Computed values

Compound, Symmetry, Method, Formation enthalpy [eV/atom], measured
MnP-type NiSi, Pnma, DFT (r2SCAN), -0.47, formation enthalpy -86.3 kJ/mol